## ordered W0.125Mo0.875N (P-6m2), +1% [0001] uniaxial strain
PBE results
density of electronic states g(E) within roughly 0.4 eV on either side of the Fermi level: 0.399 states/eV per atom

## W3TaS4Se4 (P3m1)
PBE results
density of electronic states g(E) within roughly 0.4 eV on either side of the Fermi level: 0.193 states/eV per atom

## anatase TiO2 (I4_1/amd), -1% biaxial strain parallel to (001)
GW (G₀W₀@PBE) results
calculated direct band gap: 4.031 eV
expt.: unstrained TiO2 (anatase, I41/amd): smallest direct gap 3.98 eV (experiment quoted from earlier work)

## In3P2As (C222)
PET-MAD-S 1.6 (machine-learned potential) results
heat of formation: -0.37 eV atom⁻¹

## Sr3CoCrO6 (R-3c)
PBE+U results
unit cell dimension a: 9.607 Å
lattice parameter c: 10.74 Å

## BiGaSe2Te (R3m)
PBE+D3(BJ) results
volume per atom: 26.6 A^3/atom

## KCd4P3 (R-3m)
r²SCAN results
remark: without LO-TO splitting
highest-frequency Γ mode without LO–TO splitting: 270 cm⁻¹

## MgSnN2 (P3m1)
HSE03 results
calculated band gap: 0.43 eV
expt.: MgSnN2 (alloy, Fm-3m): band gap 2.3 eV